Simulation summary

ordered InSe0.5S0.5, isolated sheet, +2.4% biaxial strain in its plane by DFT (PBEsol) => computed lowest direct bandgap 1.436 eV
molybdic oxide (Ama2), on the lattice of CrO3 by LDA+U => computed lowest direct bandgap 2.543 eV; vs lab value: MoO3 (orthorhombic alpha-MoO3, Pnma): smallest direct gap 3.2 eV (nanostructure, diffuse reflectance spectroscopy)
BaSrZr2O6 (Imm2), -2% biaxial strain in the (010) plane by HSE06@PBE => computed lowest direct bandgap 5.611 eV
β-NaFeO2-type magnesium silicon nitride by PBE0@PBE => computed lowest direct bandgap 6.637 eV; vs lab value: MgSiN2 (Pna21): smallest direct gap 6.35 eV (film, optical transmittance)
ordered GaP0.5As0.5 (P3m1), +0.8% biaxial strain in the (0001) plane by DFT (PBE) => computed lowest direct bandgap 0.789 eV; vs lab value: GaP0.5As0.5 (alloy, F-43m): smallest direct gap 2.04 eV (polycrystal, 1e+17 carriers per cm³, 300 K, electroreflectance)
InSe, sheet by DFT-LDA => computed lowest direct bandgap 1.817 eV
tetragonal lead titanium oxide (P4mm) by DFT (PBE) => computed lowest direct bandgap 2.220 eV
cubic perovskite barium titanium oxide by PBE+SOC => computed lowest direct bandgap 1.871 eV; vs lab value: band gap 3.41 eV (thermal gap from high-temperature equilibrium conductivity (above 600 C), conductivity minimum vs PO2)
NaCl-type gallium(III) nitride by PBE+D3 => computed lowest direct bandgap 2.465 eV; vs lab value: GaN (2H, P63mc): band gap 3.44 eV (direct)
CuPt-ordered Ga0.5Al0.5As (R3m) by GW (G₀W₀@PBE) => computed lowest direct bandgap 1.450 eV
InSbSe3 (R3m) by GW (G₀W₀@PBE) => computed lowest direct bandgap 0.833 eV; vs lab value: InSbSe3 (Pnma): band gap 0.92 eV (optical measurement)
perovskite KZnF3 (Pm-3m) by GW (G₀W₀@PBE) => computed lowest direct bandgap 8.932 eV
1T-HfSe2 (P-3m1), +4.5% shear strain between [11-20] and [0001] by hybrid DFT (HSE06) => computed lowest direct bandgap 2.101 eV; vs lab value: unstrained HfSe2 (1T, P-3m1): smallest direct gap 2.02 eV (reflectivity)
ordered Sn0.5Ge1.5SiN4 (Pm), +1% biaxial strain in the (001) plane by HSE06@PBE => computed lowest direct bandgap 3.893 eV
chalcopyrite magnesium silicon diphosphide (I-42d), +1.5% biaxial strain in the (001) plane by PBE+D3 => computed lowest direct bandgap 1.277 eV; vs lab value: unstrained MgSiP2 (chalcopyrite, I-42d): band gap 2.03 eV
ordered Ge0.4Si0.6C (P3m1), +3% biaxial strain in the (0001) plane by DFT (PBE) => computed lowest direct bandgap 3.083 eV
MoSSe (P-3m1), +4.5% uniaxial strain along [0001] by GW (G₀W₀@LDA) (remark: doubtful) => computed lowest direct bandgap 2.107 eV
ZnGeO2 (P4/nmm) by HSE06@PBE => computed lowest direct bandgap 3.028 eV
Ca3BiPO7 (I4mm) by DFT (PBE) (remark: doubtful: the gap is so narrow that the bands may be crossed or inverted) => computed lowest direct bandgap 0.543 eV
ordered Zr0.25Ti0.75O2 (C222) by DFT (r2SCAN) => computed lowest direct bandgap 2.704 eV
ordered Ga0.5Al0.5N (P3m1), -2.4% biaxial strain in the (11-20) plane, other dimensions held by PBE0@PBE => computed lowest direct bandgap 4.920 eV
GeSi2O6 (C2) by DFT (PBE) => computed lowest direct bandgap 4.771 eV
GaAlO3 (R-3c) by DFT (PBEsol) => computed lowest direct bandgap 2.991 eV; vs lab value: GaAlO3 (alloy, R-3c): band gap 6.45 eV (film, XPS energy-loss onset)
ordered Ba0.5Sr0.5TiO3 (Cm) by DFT (PBE) => computed lowest direct bandgap 2.352 eV; vs lab value: Ba0.5Sr0.5TiO3 (alloy, Pm-3m): smallest direct gap 3.96 eV (film, optical transmittance)
rutile-type ZrO2 (P42/mnm), -2.4% biaxial strain in the (100) plane by DFT (PBE) => computed lowest direct bandgap 3.660 eV; vs lab value: unstrained ZrO2 (monoclinic, P21/c): smallest direct gap 5.3 eV (electron energy loss spectroscopy)
Ba2ZrSnO6 (P4/mmm), on the lattice of Pb2ZrSnO6 by optB88-vdW => computed lowest direct bandgap 2.572 eV; vs lab value: unstrained BaZr0.5Sn0.5O3 (alloy, Pm-3m): band gap 4.2 eV (UV-vis diffuse reflectance at room temperature)
ordered Ga0.5Al0.5As0.25Sb0.75 (Pm) by DFT (r2SCAN) => computed lowest direct bandgap 0.523 eV
ScCuSTe (Pmm2) by r2SCANh => computed lowest direct bandgap 0.482 eV
cuprous bromide (P6_3mc) by MS2 => computed lowest direct bandgap 0.694 eV; vs lab value: CuBr (cubic, F-43m): band gap 2.94 eV (300 K, direct)
AgCuO (Cmme), +2.4% uniaxial strain along [001] by hybrid DFT (HSE06) (remark: doubtful: the step to a band edge, which was taken from another method's bands, may not hold here) => computed lowest direct bandgap 1.525 eV
PbSnO2, isolated sheet by DFT-LDA => computed lowest direct bandgap 2.481 eV
GeBiSbTe4, isolated sheet, +2% biaxial strain in its plane by DFT (PBE) => computed lowest direct bandgap 0.435 eV